First-principles data

| Formula | Space group | System | Functional | Remark | Result | experiment |
|---|---|---|---|---|---|---|
| SnPt₂Se₆ | - | lead-on-tin substitution in a sheet, site fraction 1/4 | revTPSS | - | ionization potential 5.89 eV | - |
| gamma-CuTi-type TiAg | - | nickel-on-silver substitution, 12.5% Ni doping | AM05 | - | density of states within about 0.4 eV of the Fermi level 0.639 states/eV per atom | - |
| Nb₆MoCr | I4/mmm | manganese-on-chromium substitution, site fraction 1/4 | vdW-DF2 | - | density of states within about 0.4 eV of the Fermi level 1.100 states/eV per atom | - |
| Mg₆GaSn | P4/mmm | aluminum-on-tin substitution, site fraction 1/8 | DFT (PBEsol) | - | density of states within about 0.4 eV of the Fermi level 0.367 states/eV per atom | - |
| RuCuZn₂ | C2/m | - | hybrid DFT (HSE06) | - | density of states within about 0.4 eV of the Fermi level 0.366 states/eV per atom | - |
| Mn₂CoAl₂B₂ (100) surface | Cmmm | t_film = 5.7 Å | r2SCAN+rVV10 | - | net magnetic moment 0.85 μB per atom | - |
| Ca₄AuSnN₂ (010) surface | Amm2 | t_film = 8.7 Å | DFT (PBEsol) | - | surface energy 1.08 J/m² | - |
| Rh₄NiZnIn₂ | P4/mmm | silver-on-zinc substitution, site fraction 1/4 | PET-OMat-S (machine-learned potential) | - | substitution energy 1.32 eV | - |
| Sr₂RuGa₆ | P-3 | - | HSEsol | - | density of states within about 0.4 eV of the Fermi level 0.316 states/eV per atom | - |
| Ir₂Si | Pnma | arsenic-on-silicon substitution, site fraction 1/8 | r2SCAN+SOC | doubtful: it includes the strain energy of another functional's geometry | substitution energy 2.02 eV | - |
| Bi2Ge3O9 | P63/m | Se substituting for Ge, 1 in 6 | hybrid DFT (HSE06) | - | substitution energy 4.32 eV | - |
| WO₂Cl₂ | Cc | - | hybrid DFT (HSE06) | - | calculated smallest direct gap 3.217 eV | band gap = 2.8 eV (UV-vis diffuse reflectance) |
| Y₆ZrO₁₂ | R-3 | neutral yttrium vacancy defect, calculated in a cell of 38 atoms | DFT (r2SCAN) | - | density of states within about 0.4 eV of the Fermi level 0.672 states/eV per atom | - |
| ZrNbO₄ | C2/m | - | DFT (r2SCAN) | - | lattice constant a 13.45 Å; lattice constant b 3.884 Å; lattice constant c 6.869 Å | - |
| Hf₂TiS₆ | - | neutral titanium vacancy defect in a sheet, calculated in a cell of 36 atoms | DFT (r2SCAN) | - | height between the outermost atoms 2.860 Å; mean outward shift of the defect site's first shell of neighbours 0.029 Å; largest shift of a host atom 0.072 Å | - |
| kusachiite (Bi₂CuO₄) | - | lead-on-bismuth substitution, site fraction 1/8 | DFT (PBEsol) | not the ground state; doubtful: the moment doesn't fit the electron count, so bands are partly filled on this k-mesh | density of states within about 0.4 eV of the Fermi level 0.239 states/eV per atom; spin polarisation near the Fermi level 34.43 %; net spin moment of the cell 2.49 μB; largest spin moment on one atom 0.390 μB | - |
| Mg2Sc3Pd4 | - | (0001) film, about 9 Å thick (on the ordered crystal's own axes), with Zr for the outermost Sc | hybrid DFT (HSE06) | - | density of states within about 0.2 eV of the Fermi level 0.709 states/eV per atom | - |
| Zr₂Ga (10-10) surface | P6₃/mmc | t_film = 16.7 Å | DFT (PBEsol) | - | work function 3.81 eV | - |
| rock-salt CeO (001) surface | - | t_film = 9.8 Å | DFT (r2SCAN) | - | work function 2.36 eV | - |
| Cs2TeCl4Br2 | I4/mmm | - | DFT (r2SCAN) | - | volume 34.5 Å³ per atom | - |
| Li₃Hg₂In₃Se₈ | P-4 | - | hybrid DFT (HSE06) | - | volume 27.1 Å³ per atom | - |
| TiMnRuAl (110) surface | F-43m | t_film = 4.2 Å | DFT (PBEsol) | doubtful | surface energy 2.32 J/m² | - |
| SrMgPd₂Ga (100) surface | I-4m2 | t_film = 4.2 Å | hybrid DFT (HSE06) | - | work function 3.14 eV | - |
| pyrite-type PbO₂ | - | gold-on-lead substitution, site fraction 1/8 | vdW-DF3-opt1 | - | calculated gap between filled and empty levels 0.000 eV | - |
| D022 MoNi₃ | I4/mmm | - | EAM (force field) | without LO-TO splitting | highest zone-center phonon frequency 292 cm⁻¹ | - |
| RbK₂P (110) surface | Fm-3m | t_film = 11.2 Å | MS1 | - | ionization potential 2.32 eV | - |
| InGaAs2 | I-42m | Ge substituting for In (site 1 of 2), 1 in 8 | DFT (r2SCAN) | - | lattice constant a 5.889 Å; lattice constant c 23.44 Å; mean distance from the doped site to its 4 nearest neighbours 2.536 Å; change in volume per atom -0.394 % | - |
| La₂AgSi₃ | Fmmm | - | BEEF-vdW | - | density of states within about 0.4 eV of the Fermi level 0.440 states/eV per atom | - |
| K₂NaCrF₆ | Fm-3m | neutral fluorine interstitial, calculated in a cell of 30 atoms | RS-DDH | - | calculated gap between filled and empty levels 6.111 eV; net spin moment of the cell 8 μB; largest spin moment on one atom 2.583 μB | - |
| MgScZr₂ | Pmm2 | - | DFT (r2SCAN) | - | volume 23.4 Å³ per atom | - |
| Rb2SiH5F | I4mm | neutral H vacancy (site 1 of 2), 36-atom cell | hybrid DFT (HSE06) | - | calculated widest gap near the Fermi level 1.849 eV; calculated gap between filled and empty levels 1.754 eV; net spin moment of the cell 1 μB; largest spin moment on one atom 0.132 μB | - |
| YAuO2 | R-3m | (11-20) surface, 12.4 Å film | r2SCAN+D3(BJ) | - | calculated band gap 2.77 eV | - |